zircon-type BiVO₄
functional: GLLB-SC
hole conductivity effective mass (directional harmonic mean): 0.884 mₑ

AuAg₃ (Cmmm), +1.5% strain applied along the [001] axis
functional: PET-OMat-S (machine-learned potential)
total energy per atom referenced to zero strain: 0.501 meV atom⁻¹
σ_uniaxial (tensile > 0): 0.610 GPa

Pt₃NiGeSi₃ (Pm)
functional: PET-OMat-S (machine-learned potential)
polycrystalline shear modulus in the Voigt-Reuss-Hill approximation: 59.15 GPa
Young's modulus (Voigt–Reuss–Hill average): 158.1 GPa
Poisson's ratio (Hill): 0.336
aggregate compressional wave velocity VP: 4.639 km s⁻¹
polycrystalline transverse sound velocity: 2.304 km s⁻¹
θD from elastic constants: 312.7 K

β-CoAl, +1% strain applied along the [111] axis
functional: MACE-MPA-0 (machine-learned potential)
minimum optical phonon frequency ω_min at the Γ point (imaginary modes negative): 274.2 cm-1

ordered In₀.₅Al₀.₅Sb (P3m1)
functional: GGA-PBEsol
minimum optical phonon frequency ω_min at the Γ point (imaginary modes negative): 35.06 cm-1

PbCdTe₂ (R-3m)
functional: TPSS
formation energy: -0.34 eV atom⁻¹

Fe₃Co₄Pt (Cmmm)
functional: AM05
DOS within ~0.2 eV of EF: 0.683 states/eV per atom
spin polarisation in the vicinity of the Fermi level: -49.60 %
largest single-site spin moment (m_max): 2.738 Bohr magnetons

ScInO₃ (P6₃/mmc)
functional: GGA-PBEsol
lattice constant a: 3.431 angstrom
c-axis lattice parameter: 12.54 angstrom
volumetric mass density: 5.399 g/cc
mean NN distance: 2.082 angstrom

HoNd4Mn2Sb (I4/mcm)
functional: GGA-PBE
lattice constant a: 8.040 angstrom
c-axis lattice parameter: 13.70 angstrom

Au₂AlPbO₄ (P-6m2)
functional: r²SCAN
DOS within ~0.4 eV of EF: 0.249 states/eV per atom

rhombohedral GeSe (R3m)
functional: r²SCAN+rVV10
V/N: 22.9 A^3/atom
experimental value: GeSe (Pnma): volume 22.91 Å³/atom (diffraction)

Co₂ZnO₃ (C2/m), spin-paired calculation
functional: GGA-PBE
V/N: 9.2 A^3/atom

L12 NbRu₃
functional: GGA-PBE
DOS within ~0.2 eV of EF: 1.085 states/eV per atom
average band velocity magnitude at EF: 5.006 10⁵ m/s

LaPdRuSn2 (I-4m2), +0.8% uniaxial strain along [001]
functional: PET-OMAD-S (machine-learned potential)
V/N: 21.9 A^3/atom

SiO₂ (Cc), +1% strain applied along the [010] axis
functional: GGA-PBE
calculated smallest direct gap: 5.516 eV
experimental value: unstrained SiO2 (P42/mnm): optical gap 8.75 eV (single crystal, 290 K, optical absorption threshold)

CsRbSnBr₃I₃ (C2)
functional: rSCAN
electron effective mass: 0.39 mₑ

FePd2Pt (Pmmm), -1.6% uniaxial strain along [010]
functional: GGA-PBEsol
maximum distance from Pt to its first-shell neighbors: 2.747 angstrom
mean strain normal to the load axis: 0.649 %

brownmillerite-type Sr₂In₂O₅
functional: GGA-PBEsol
calculated smallest direct gap: 0.912 eV

Cu₃O₂Se (P-6m2)
functional: GGA-PBEsol
formation energy: -0.21 eV atom⁻¹

CuMnSb (I-4m2), +2% biaxial strain in the (100) plane
functional: rev-vdW-DF2
net magnetization: 0.00 Bohr magnetons per atom

LiV₂O₄ (P2/m)
functional: vdW-DF
V/N: 10.8 A^3/atom
experimental value: LiV2O4 (Fd-3m): volume 10.00 Å³/atom (295 K, diffraction)

Li₂ScAlO₄ (P-3m1)
functional: rigid-ion Morse (force field)
V/N: 11.5 A^3/atom

FeIr₂Ni₄Ge (P4/mmm), under biaxial strain of -1.5% in the (100) plane, other dimensions fixed
functional: GGA-PBE
DOS within ~0.2 eV of EF: 0.810 states/eV per atom
spin polarisation in the vicinity of the Fermi level: -16.13 %
largest single-site spin moment (m_max): 2.817 Bohr magnetons
total energy per atom referenced to zero strain: 9.356 meV atom⁻¹
average in-plane normal stress (+ tensile, − compressive): -8.337 GPa

Ru₃Ni (Cmc2₁), -3% strain applied along the [001] axis
functional: GGA-PBE
lattice constant a: 8.550 angstrom
unit-cell edge length b: 5.379 angstrom
c-axis lattice parameter: 4.511 angstrom
volumetric mass density: 11.59 g/cc
mean NN distance: 2.608 angstrom
shortest bond length from Ni to its first coordination sphere: 2.606 angstrom